{"compound": "ytterbium monoarsenide", "space_group": "Fm-3m, no. 225", "method": "RPBE", "average volume per atom [Å³ per atom]": 25.5, "measured": "volume 23.12 Å³/atom (diffraction)"}
{"compound": "cubic double perovskite barium magnesium tungstate", "method": "PBE0", "average volume per atom [Å³ per atom]": 13.3, "measured": "volume 13.35 Å³/atom (diffraction)"}
{"compound": "C15 HfCo2", "space_group": "Fd-3m", "method": "revTPSS", "average volume per atom [Å³ per atom]": 13.1, "measured": "volume 13.68 Å³/atom (diffraction)"}
{"compound": "B2 HfCo", "space_group": "Pm-3m", "method": "revPBE", "average volume per atom [Å³ per atom]": 16.2, "measured": "volume 15.84 Å³/atom (diffraction)"}
{"compound": "C14 TiCr2", "space_group": "P63/mmc", "method": "SCAN", "average volume per atom [Å³ per atom]": 13.1, "measured": "volume 14.05 Å³/atom (diffraction)"}
{"compound": "chalcopyrite copper aluminium disulphide", "method": "DFT (PBEsol)", "average volume per atom [Å³ per atom]": 18.1, "measured": "volume 18.38 Å³/atom (diffraction)"}
{"compound": "BaCuSF", "space_group": "P4/nmm", "method": "AM05", "average volume per atom [Å³ per atom]": 18.4}
{"compound": "claudetite (arsenious oxide)", "space_group": "P21/c, no. 14", "method": "r2SCAN meta-GGA", "average volume per atom [Å³ per atom]": 16.3, "measured": "volume 15.30 Å³/atom (diffraction)"}